Calculations on CuLi2Sb [No. 216] with DFT-HSE06 yield a theoretical largest energy gap near the Fermi level of 1.024 eV and a theoretical ε(lowest unoccupied) − ε(highest occupied) of 1.024 eV.

Calculations on the CuLaOSe (100) surface [No. 129] (8.1 Å thick layer) with DFT-PBEsol (remark: doubtful: it includes the strain energy of another functional's geometry) yield a specific surface energy of 0.79 J m-2.

With DFT-PBEsol, we obtain for neutral Ta_i in Ti4TaHf3Si8 [No. 6] (32-atom simulation cell) a density of states within about 0.4 eV of the Fermi energy of 0.422 states/eV per atom.

With PBE+D4, we obtain for neutral V_In (next to 4 As) in GaInPAs [No. 156] (36-atom supercell, elemental reference states) (remark: doubtful: it includes the strain energy of another functional's geometry) a ΔEf of 2.71 eV.

With revPBE, we obtain for the La2Sb (100) surface [No. 139] (4.7 Å thick layer) a density of states within about 0.2 eV of the Fermi energy of 1.766 states/eV per atom.

With DFT-PBE, we obtain for Se_S (next to 1 Nb and 2 Ta) in a sheet of ordered Ta0.75Nb0.25S2 (substituted fraction x = 1/24) (remark: doubtful: it includes the strain energy of another functional's geometry) a substitution energy E_sub of 0.34 eV.

Calculations on a 2D form of ordered Sn0.5Ge0.5Te with DFT-PBE (remark: doubtful) yield an electron affinity of 3.55 eV.

Calculations on a 2D form of 1T-HfS2 [No. 164] (1 ML) with optB88-vdW yield an electron affinity of 5.33 eV.

Calculations on RhLiB2 [No. 187] with DFT-PBE (remark: doubtful: the average over energy may be far from the value at the Fermi level itself, and can even change the other way) yield a density of states within about 0.4 eV of the Fermi energy of 0.381 states/eV per atom.

With DFT-PBE, we obtain for the (110) surface of bcc Fe [Im-3m] (10.0 Å film) a specific surface energy of 2.48 J m-2. In the lab, Fe (bcc, Im-3m) shows a mean surface energy of 2.1 J/m².

With DFT-HSE06, we obtain for In substituting for Si in zinc-blende SiGe [F-43m] (1 in 27) (remark: doubtful: the step to a band edge, which was taken from another method's bands, may not hold here) a theoretical ε(lowest unoccupied) − ε(highest occupied) of 0.000 eV.

With DFT-r2SCAN, we obtain for Cd5TiY3Si6 [No. 157] (remark: doubtful: it includes the strain energy of another functional's geometry) a ΔH_mix relative to YTi2Si2 (P-3m1) and YCd2Si2 (P-3m1) of -26.63 meV/atom.

Calculations on PtSn2ZrSe8 [No. 10] with PBE+D3(BJ) yield a formation energy of -0.55 eV/atom.

Calculations on ZrGe [No. 225] with DFT-PBEsol yield a formation energy of -0.81 eV/atom.

Calculations on the hexagonal Y2O3 (11-20) surface [No. 164] (5.5 Å thick layer) with HSE06@PBE yield an electron affinity of 1.45 eV. Experimentally, Y2O3 (Ia-3) has an electron affinity of 1.84 eV.

With DFT (LDA), we obtain for a 2D form of ZrPbBr6 [No. 149] (3-layer stack) an energy of cleavage of 0.14 J m-2.

With DFT-HSE06, we obtain for CdI2-type HfSe2 a theoretical direct band gap of 2.130 eV. In the lab, HfSe2 (P-3m1) shows a smallest direct gap of 2.02 eV (1T, reflectivity).

Calculations on the Sn2HfCdAu2 (11-20) surface [No. 160] (6.9 Å thick layer) with revPBE (remark: doubtful: it includes the strain energy of another functional's geometry) yield a specific surface energy of 0.92 J m-2.

Calculations on the ordered AlP0.75As0.25 (11-20) surface [No. 160] (9.8 Å thick layer) with MACE-MPA-0 (machine-learned potential) yield a specific surface energy of 0.79 J m-2.

Calculations on the (11-20) surface of GaAlNP [P3m1] (5.2 Å film) with DFT-PBEsol yield a theoretical direct band gap of 1.391 eV.

Calculations on Ga3AlB2P6 [No. 6] with PBE+D3 yield a theoretical largest energy gap near the Fermi level of 0.842 eV and a theoretical ε(lowest unoccupied) − ε(highest occupied) of 0.842 eV.

With DFT (LDA), we obtain for neutral V_N in ZnCa2N2 [No. 139] (25-atom supercell, elemental reference states) (remark: doubtful: it includes the strain energy of another functional's geometry) a ΔEf of 2.16 eV.

Calculations on the (11-20) surface of ilmenite CdSnO3 [R-3] (5.5 Å film) with PBE0 yield an electron affinity of 4.46 eV.

Calculations on neutral V_W in MoW2Si6 [No. 69] (27-atom simulation cell) with DFT-PBEsol yield a density of states within about 0.4 eV of the Fermi energy of 0.160 states/eV per atom.